Computed values

Task: estimate the DFT (PBEsol) result for Y$_{4}$PAsBi$_{2}$ (P2/m, no. 10).
Answer: formation enthalpy -1.27 eV/atom

Task: estimate the HSE06 hybrid DFT result for MgCd$_{2}$HgSe$_{4}$ (I$\bar{4}$2m, no. 121) (ε$_{biax}$ = +2.4% in the (001) plane).
Answer: V/N 28.8 Å^3/atom

Task: estimate the DFT (PBEsol) result for Li$_{2}$HgSiSe$_{4}$ (I$\bar{4}$2m, no. 121).
Answer: softest optical mode frequency at q = 0 (negative if unstable) 39.08 1/cm, orientationally averaged electronic relative permittivity ε$_{r}$,∞ 6.960, lattice thermal conductivity (κ$_{xx}$ + κ$_{yy}$ + κ$_{zz}$)/3 at room temperature 2.038 W/mK, lattice thermal conductivity perpendicular to the c axis at room temperature 2.250 W/mK, orientation-averaged phonon thermal conductivity at room temperature for isotopically pure material 2.065 W/mK and orientationally averaged refractive index in the long-wavelength limit 2.638

Task: estimate the HSE06+D3(BJ) result for Hf$_{2}$ZrS$_{2}$Se$_{4}$ (C2/m, no. 12) (ε$_{biax}$ = -2% in the (001) plane).
Answer: theoretical smallest direct gap 1.029 eV, elastic strain energy 5.580 meV atom⁻¹ and direction-averaged in-plane stress σ$_{ip}$ (positive for tension) -2.044 GPa

Q: What does HSE06 hybrid DFT give for Ta$_{2}$W$_{2}$S$_{7}$Se (P3m1, no. 156)?
A: The theoretical energy band gap is 0.00 eV.

Task: estimate the HSE06 hybrid DFT result for Ge$_{2}$SnN$_{4}$ (R3m, no. 160).
Answer: theoretical smallest direct gap 2.339 eV

Task: estimate the DFT (PBEsol) result for Zr$_{3}$WIn$_{2}$C$_{2}$ (P3m1, no. 156).
Answer: incompressibility 147 GPa

Q: What does HISS give for Hf2ZrPb3 (Cmmm)?
A: The V/N is 23.4 Å^3/atom.

Q: What does optB88-vdW give for Na$_{4}$SrP$_{2}$ (R$\bar{3}$m, no. 166)?
A: The theoretical energy band gap is 0.89 eV.

Q: What does MACE-MPA-0 (machine-learned potential) give for Ag$_{2}$AlBS$_{4}$ (I$\bar{4}$, no. 82) (ε$_{biax}$ = -0.75% in the (001) plane)?
A: The V/N is 18.9 Å^3/atom.

Q: What does r2SCAN meta-GGA give for Zr2Nb2CN3 (Cmmm)?
A: The formation enthalpy is -1.37 eV/atom.

Task: estimate the r2SCAN meta-GGA result for Hg5SSe2Te2 (R3m).
Answer: V/N 31.1 Å^3/atom

Measurements on BaO (rocksalt, Fm-3m) find a band gap of 4.0 eV.
Task: estimate the DFT (PBEsol) result for barium oxide (P4$_{2}$/mnm, no. 136).
Answer: theoretical energy band gap 1.54 eV

Task: estimate the SCAN+rVV10 result for NbCoGa$_{2}$ (P4/mmm, no. 123) (uniaxial strain ε = -2% along [100]).
Answer: magnetic moment 0.17 μB/atom

Task: estimate the r2SCAN meta-GGA result for CaZrF6 (R-3) (on the lattice of CaTiF6).
Answer: softest optical mode frequency at q = 0 (negative if unstable) 66.43 1/cm, orientationally averaged electronic relative permittivity ε$_{r}$,∞ 1.995, orientationally averaged refractive index in the long-wavelength limit 1.412 and Δn (n$_{e}$ − n$_{o}$) -0.005

Q: What does HSE06 hybrid DFT give for FrKBr$_{2}$ (R$\bar{3}$m, no. 166)?
A: The theoretical energy band gap is 5.10 eV.

Task: estimate the r2SCAN meta-GGA result for Mg$_{5}$SSe$_{4}$ (Immm, no. 71).
Answer: formation enthalpy -1.50 eV/atom

Q: What does HSE06 hybrid DFT give for YScAg$_{4}$ (Cmmm, no. 65) (remark: doubtful: it includes the strain energy of another functional's geometry)?
A: The formation enthalpy is -0.32 eV/atom.

Q: What does LDA (VWN) give for LaIr$_{2}$Al$_{3}$ (P6/mmm, no. 191)?
A: The theoretical energy band gap is 0.00 eV.

Q: What does DFT (PBEsol) give for Ti$_{3}$Ir$_{2}$CoAl$_{3}$ (P$\bar{6}$2m, no. 189)?
A: The V/N is 14.4 Å^3/atom.

Q: What does DFT (PBEsol) give for Sc$_{4}$Ag$_{4}$AlGa$_{3}$ (Imm2, no. 44) (remark: doubtful: the cell and its end members may not have kept one structure)?
A: The ΔE$_{mix}$ vs. P$\bar{6}$m2 ScAgGa and P$\bar{6}$m2 ScAgAl is -1.210 meV atom⁻¹.

Q: What does r2SCAN meta-GGA give for TiWRu$_{2}$ (Cmcm, no. 63)?
A: The average DOS within approximately ±0.2 eV of the Fermi level is 0.892 states/eV per atom.

In the lab, Bi2Te2Se (R-3m) shows a highest zone-centre phonon of 155 cm⁻¹ (at 10 K, by Raman scattering, on a single crystal).
Task: estimate the PET-OMat-S+D3(BJ) (machine-learned potential) result for tetradymite-type Bi2Te2Se (R-3m) (remark: without LO-TO splitting).
Answer: top zone-centre optical mode 152 1/cm

Q: What does vdW-DF-cx give for fluorine (R$\bar{3}$m, no. 166) (under 1 GPa pressure)?
A: The V/N is 14.7 Å^3/atom.

Task: estimate the DFT (PBEsol) result for Na$_{2}$LiRhCl$_{6}$ (R3, no. 146) (uniaxial strain ε = +1.6% along [0001]).
Answer: elastic strain energy 0.357 meV atom⁻¹ and uniaxial normal stress (compression negative) 0.302 GPa

Q: What does HSE06 hybrid DFT give for Cs$_{2}$VI$_{3}$F (Immm, no. 71)?
A: The theoretical energy band gap is 2.90 eV.

Q: What does DFT (PBEsol) give for BeZn$_{2}$Te$_{3}$ (P3m1, no. 156) (under 2 GPa pressure)?
A: The softest optical mode frequency at q = 0 (negative if unstable) is 34.00 1/cm.

Q: What does optPBE-vdW give for IGZO (R3m, no. 160) (uniaxial strain ε = -4.5% along [11$\bar{2}$0])?
A: The elastic strain energy is 12.78 meV atom⁻¹ and the uniaxial normal stress (compression negative) is -7.473 GPa.

Task: estimate the PET-OMAD-S (machine-learned potential) result for BeZn$_{3}$Cd$_{2}$S$_{4}$Se$_{2}$ (P1, no. 1).
Answer: shear modulus (VRH average) 28.29 GPa, Young's modulus (Voigt–Reuss–Hill average) 74.59 GPa, highest zone-center phonon frequency of the computed cell 514.1 1/cm, ΔE$_{mix}$ vs. Cmc21 Be$_{2}$CdS$_{2}$Se and Cmc21 Zn$_{2}$CdS$_{2}$Se 4.723 meV atom⁻¹, Hill-averaged Poisson ratio 0.318 and v$_{L}$ (polycrystal) 4.718 km s⁻¹

Task: estimate the r2SCAN meta-GGA result for AgTaNb2W4 (C2/m).
Answer: average DOS within approximately ±0.2 eV of the Fermi level 0.739 states/eV per atom

Q: What does DFT (PBEsol) give for Sr$_{2}$TaNO$_{3}$ (Cmcm, no. 63) (ε$_{biax}$ = -2.4% in the (010) plane) (remark: doubtful)?
A: The orientationally averaged electronic relative permittivity ε$_{r}$,∞ is 5.962 and the orientationally averaged refractive index in the long-wavelength limit is 2.442.

Q: What does AM05 give for scheelite strontium tungstate (I4$_{1}$/a, no. 88)?
A: The theoretical smallest direct gap is 4.423 eV.